## SiSeBr2 [C2/m]
rVV10 results
volume: 27.0 Å³ per atom

## KBSi2O6 [P212121], at 4.5 GPa
r²SCAN results
lattice constant a: 4.591 Å
lattice constant b: 9.748 Å
lattice constant c: 10.27 Å
density: 2.921 g/cm³
mean distance to the nearest neighbour: 1.634 Å
shortest distance from K to its first shell of neighbours: 2.589 Å
lab value: KBSi2O6 (P212121): a = 4.704, b = 9.963, c = 10.435 Å (diffraction, on the paper's own axes)